## L12 TiPd$_3$ [Pm$\bar{3}$m, #221]
GGA-PBEsol results
lattice parameter a: 3.866 Å
ρ: 10.55 g/cm3
mean nearest-neighbour (NN) spacing: 2.734 Å
expt.: a = 3.82 Å (diffraction)

## MgCd$_2$PbO$_4$ [Amm2, #38]
DFT-LDA results
remark: doubtful: it includes the strain energy of another functional's geometry
formation energy from the elements: -1.54 eV/atom

## In2PAs [Cm]
PET-OMat-S (machine-learned potential) results
formation energy from the elements: -0.23 eV/atom

## Pb$_2$ZrRuO$_6$ [R3m, #160], on the lattice of Pb2ZrSnO6
GGA-PBEsol results
DOS near E$_F$ (about ±0.2 eV): 0.319 states/eV per atom
electron spin polarization in an energy window around E$_F$: -93.98 %
largest single-site spin moment (m$_{max}$): 1.375 μ_B

## CdI2-type FeBr2 [P-3m1]
vdW-DF results
DOS near E$_F$ (about ±0.2 eV): 1.166 states/eV per atom
mean carrier speed at the Fermi energy: 1.001 10⁵ m/s
electron spin polarization in an energy window around E$_F$: -100 %
largest single-site spin moment (m$_{max}$): 3.582 μ_B
expt.: ordered moment 4.2 μB (for Fe, 4.2 K)

## EuCo$_2$Si$_2$ [I4/mmm, #139], -2% biaxial strain in the (001) plane
LDA (VWN) results
largest single-site spin moment (m$_{max}$): 6.535 μ_B

## KCdSb [P4/nmm], -1% biaxial strain in the (001) plane
PET-MAD-S 1.6 (machine-learned potential) results
wavenumber of the lowest-lying optical phonon at the Brillouin zone centre (negative if imaginary): 49.64 cm^-1

## Cd$_2$SeTe [P3m1, #156], +3% biaxial strain in the (0001) plane
GGA-PBEsol results
remark: doubtful: the gap is so narrow that the bands may be inverted
hole eff. mass (directional harmonic avg.): 0.148 m₀

## TaNbP$_2$ [Imm2, #44], Imm2 order with 17% unlike pairs
r²SCAN+rVV10 results
remark: doubtful: it includes the strain energy of another functional's geometry
formation energy from the elements: -1.06 eV/atom

## AuSbS$_2$ [R$\bar{3}$m, #166]
HSE results
calculated E$_g$: 0.00 eV

## In3GaO6 [R-3], R-3 order with 50% unlike pairs
WC results
remark: doubtful: it includes the strain energy of another functional's geometry
E − E(R3 ordering): 7.723 meV/atom

## Ba [Im-3m]
r²SCAN results
cell volume per atom: 65.4 Å³ per atom
expt.: volume 63.44 Å³/atom (300 K, diffraction)